formula & symmetry & system & method & remark & result & measured \\
\hline
Ga2PSb & P1 & neutral Ga vacancy (site 3 of 4), 32-atom cell & HSE & - & calculated largest energy gap near the Fermi level 0.418 eV; calculated energy gap between occupied and unoccupied states 0.000 eV & - \\
tantalum(V) oxide (Ta2O5) & Cmmm & gadolinium-for-tantalum substitution (Gd(Ta)), substituted fraction x = 1/12 & PET-OMat-S (machine-learned potential) & - & substitutional energy 3.1 eV & - \\
CoPd2Ni2 & I4/mmm & - & GGA-PBEsol & - & D(E) averaged from about 0.4 eV below to about 0.4 eV above E_F 1.319 states/eV per atom; spin polarization P close to the Fermi level -65.42 %; highest spin moment of any atom 1.941 μ_B & - \\
Ba2N2At & C2/c & (010) facet, slab thickness = 8.8 Å & HISS & - & calculated band-gap energy 1.2 eV & - \\
ScPt5Pd2 & I4/mmm & neutral scandium monovacancy (V(Sc)), 32-atom supercell & GGA-PBEsol & doubtful: it relaxed to a cell whose proportions differ from the given one's by over 8% & D(E) averaged from about 0.4 eV below to about 0.4 eV above E_F 0.986 states/eV per atom & - \\
TaVGe & P-62m & tin-for-vanadium substitution (Sn(V)), substituted fraction x = 1/9 & r²SCAN & - & D(E) averaged from about 0.4 eV below to about 0.4 eV above E_F 0.502 states/eV per atom; spin polarization P close to the Fermi level -11.24 %; net spin magnetisation per cell 8.153 μ_B; highest spin moment of any atom 1.397 μ_B & - \\
IrPd5 & P-6m2 & (11-20) surface, 6.8 Å film & r2SCAN+SOC & - & workfunction 4.8 eV & - \\
silver(III) fluoride (AgF3) & Im-3 & neutral copper in an interstitial position (Cu(i)), F-rich environment, 32 atoms per supercell & SevenNet-l3i5 (machine-learned potential) & - & defect formation energy -2.9 eV & - \\
BaGeAs2 & I-42d & - & r2SCAN+D3(BJ)-ATM & - & calculated minimum direct band gap 0.787 eV & - \\
Ti3Ru2Pt & P4/mmm & (110) surface, 6.6 Å film & vdW-DF2 & - & workfunction 4.7 eV & - \\
discandium trisulfide (Sc2S3) & Fddd & (001) facet, slab thickness = 21.8 Å & HSE & - & CBM depth below vacuum 3.9 eV & - \\
TaMo3Se7Te & P3m1 & neutral Mo vacancy (site 3 of 3), 36-atom cell & r2SCAN+rVV10 & - & average outward movement of the atoms coordinating the defect site 0.073 Å; largest displacement magnitude among host-lattice atoms 0.184 Å & - \\
pyroxene-type iron metagermanate & - & (001) facet, slab thickness = 10.0 Å & r²SCAN & - & average nearest-neighbor distance 1.791 Å; film thickness (nucleus to nucleus) 9.014 Å; minimum distance between any two atoms 1.710 Å & - \\
Ir2Si & Pnma & Cu substituting for Si, 12.5% Cu & AM05 & - & D(E) averaged from about 0.4 eV below to about 0.4 eV above E_F 0.548 states/eV per atom & - \\
platinum dinitride (PtN2) & Pa-3 & beryllium-for-platinum substitution (Be(Pt)), substituted fraction x = 1/8 & r²SCAN & - & substitutional energy 0.5 eV & - \\
BaCa2Au2 & Cmc21 & La substituting for Ba, 1 in 6 & r2SCAN+SOC & doubtful: it includes the strain energy of another functional's geometry & substitutional energy 0.1 eV & - \\
Ba2SrAl2As4 & C2/m & (010) facet, slab thickness = 6.2 Å & r²SCAN & - & CBM depth below vacuum 2.7 eV & - \\
LaCoAl & P21/c & - & SCAN+rVV10 & doubtful: it includes the strain energy of another functional's geometry & ΔE_f -0.4 eV atom⁻¹ & - \\
Zr5CoSb3 & P6_3/mcm & tantalum-for-zirconium substitution (Ta(Zr)) (17-fold site), substituted fraction x = 1/20 & r2SCAN+rVV10 & - & D(E) averaged from about 0.4 eV below to about 0.4 eV above E_F 0.621 states/eV per atom & - \\
Mn5Co2 & C2/c & (100) surface, 10.7 Å film & GGA-PBEsol & doubtful & surface energy σ 3.3 J m-2 & - \\
NbSi7N8O4 & P1 & middle pair & MACE-MPA-0 (machine-learned potential) & - & pair interaction energy (negative = attractive) -0.272 eV & - \\
hcp gold & P6_3/mmc & - & r²SCAN & - & lattice parameter a 2.899 Å; lattice parameter c 4.848 Å; ρ 18.54 g/cm3; average nearest-neighbor distance 2.899 Å; minimum distance between any two atoms 2.899 Å & a = 2.9, c = 4.88 Å (diffraction); Au (fc cubic, Fm-3m): density 19.3 g/cm³ (293 K) \\
Hf4VN4 & I4/m & (100) facet, slab thickness = 3.4 Å & HSE & - & workfunction 2.7 eV & - \\
TaCo2Cu & P4/mmm & neutral copper-on-cobalt antisite (Cu(Co)), 32-atom cell, chemical potentials of the pure elements & PET-OMat-S (machine-learned potential) & - & defect formation energy 1.0 eV & - \\